Simulation summary

When Ba2Cu3LuO6 (P4/mmm) (ε_biax = +1% in the (110) plane) is calculated with r²SCAN, the lattice strain Δd/d_0 of the (110) planes is -0.521 %.

When Cd4Te5Zn (Imm2) (ε_biax = -2% in the (001) plane) is calculated with PET-OMAD-S (machine-learned potential), the average volume per atom is 32.4 Å3/atom.

We ran GGA-PBEsol on CdF4Sr (R-3m) (remark: without LO-TO splitting) and found that its highest phonon wavenumber at q = 0 (without LO–TO splitting) is 331 cm⁻¹.

When Cu2O4SiSn (P-3m1) is calculated with GGA-PBE, the formation energy from the elements is -0.87 eV/atom.

When BaO6PbTi2 (Pmm2) is calculated with GGA-PBE (remark: doubtful), the lattice parameter c is 4.604 Å and the average Pb-site bond length (4 nearest neighbors) is 2.476 Å.

We ran PET-OMat-S (machine-learned potential) on PdPtSi2 (P21/m) and found that its Voigt–Reuss–Hill shear modulus is 64.58 GPa and its Young's modulus E in the Hill approximation is 170.4 GPa.

When Ba3Nb2O9Sr (P-3m1) (ε_biax = +3% in the (0001) plane) is calculated with vdW-DF-cx, the computed band gap is 2.70 eV.

Experimentally, unstrained CdSe (P63mc) has a band gap of 1.7 eV (300 K). When cadmoselite (CdSe) (uniaxial strain ε = +3% along [0001]) is calculated with HSE06@PBE, the computed band gap is 1.33 eV.

When BiNa2O6Sb (R3) (ε_biax = +1% in the (0001) plane) is calculated with SCAN, the conduction-band effective mass is 0.44 mₑ.

Experiment gives unstrained InPt3 (Pm-3m) a volume of 15.86 Å³/atom (diffraction). We ran GGA-PBEsol on Cu3Au-type InPt3 (ε_biax = -1.6% in the (111) plane) and found that its average volume per atom is 15.6 Å3/atom.

When Fe4Ni3Pt (Cmmm) (uniaxial strain ε = +1% along [010]) is calculated with MACE-MPA-0 (machine-learned potential), the average volume per atom is 12.2 Å3/atom.

We ran MACE-MPA-0 (machine-learned potential) on CGe3 (P-4m2) (ε_biax = -2.4% in the (110) plane) and found that its average volume per atom is 16.6 Å3/atom.